First-principles data

With r²SCAN+rVV10, we obtain for F incorporated on the O sublattice (next to 4 Zn) in ordered Mg0.25Zn0.75O (P-4m2, #115) (1 in 16) a theoretical maximum gap around the Fermi energy of 1.512 eV and a theoretical energy separation between the highest filled and lowest empty states of 0.000 eV. When Mg0.25Zn0.75O (alloy, wurtzite, P63mc) is measured, the band gap is 3.8 eV (film, 300 K, optical absorption). Calculations on the (001) surface of KF (Fm-3m) (8.1 Å film) with WC (remark: doubtful: it includes the strain energy of another functional's geometry) yield a γ_surf of 0.19 J/m². With PBE+D3(BJ), we obtain for a sheet of ordered MoS0.5Se1.5 (P2/m, #10) (3 layers) (remark: doubtful) a VBM depth below vacuum of 4.80 eV. Calculations on a neutral Cd self-interstitial in ordered Cd0.5Zn0.5Se (R3m, #160) (28-atom cell, from the pure elements) with GGA-PBE yield an energy of formation of 2.00 eV. With PET-OMat-S (machine-learned potential), we obtain for a (100) slab of titanium vanadium nitride (Ti5VN6) (C2/m, #12) (12.6 Å film) a γ_surf of 0.97 J/m². Calculations on a neutral Zr-on-Ba antisite in Ba2ZrHfO6 (P4/mmm) (30-atom cell) with GGA-PBEsol yield a mean radial shift ⟨Δr⟩ of the defect's first neighbours (negative if inward) of -0.029 Å and a largest displacement magnitude among host-lattice atoms of 0.439 Å. With DFT-LDA, we obtain for the (10-10) surface of Na2MgPb (P63/mmc) (8.9 Å film) a vacuum work function of 2.89 eV. With r²SCAN, we obtain for Ge substituting for Ga (site 1 of 2) in β-Ga2Se3 (Cc) (25% Ge) an a-axis lattice constant of 6.765 Å, a b-axis lattice constant of 11.82 Å, a unit-cell parameter c of 6.710 Å, a mean distance between the dopant and its 4 nearest neighbours of 2.529 Å and a ΔV_atom/V_atom of 4.055 %. Calculations on Si4Ge3C (P-43m, #215) with GGA-PBEsol yield a longitudinal wave speed cL in a polycrystal of 6.864 km s⁻¹, a polycrystalline transverse sound velocity of 4.056 km s⁻¹ and a Debye temperature from elastic constants of 511.3 K. Calculations on a sheet of lithium silver rhenium iodide (LiAgReI6) (R3, #146) (1 layer) with r²SCAN (remark: doubtful: it includes the strain energy of another functional's geometry) yield a ΔEf of -0.56 eV/atom. Calculations on a neutral Ni antisite on the Al site in Ni-Cu-Al compound NiCuAl (P3m1, #156) (27-atom cell, from the pure elements) with MACE-MPA-0 (machine-learned potential) yield an energy of formation of -0.20 eV. Calculations on a (10-10) slab of w-indium mononitride (9.3 Å film) with PW91 yield a theoretical Eg^dir of 0.322 eV. When bulk InN (P63mc) is measured, the band gap is 0.7 eV (photoluminescence). With r²SCAN, we obtain for a (001) slab of ruthenium cobalt silicide (RuCoSi2) (P21, #4) (13.7 Å film) a DOS within ~0.2 eV of EF of 0.324 states/eV per atom, a DOS spin polarization near EF of 18.82 % and a largest on-site spin moment of 0.939 μ_B. Calculations on a (110) slab of Li-Au-Ga compound Li2AuGa (F-43m, #216) (10.9 Å film) with PBE+rVV10L (remark: doubtful: it includes the strain energy of another functional's geometry) yield a γ_surf of 1.00 J/m². With revPBE, we obtain for a (110) slab of sphalerite-type cadmium(II) telluride (6.9 Å film) an electron affinity χ of 3.35 eV. Experimentally, CdTe (zinc blende, F-43m) has an electron affinity of 4.28 eV (300 K). Calculations on a sheet of MoW3S4Te4 with GGA-PBE yield a ΔEf of -0.42 eV/atom.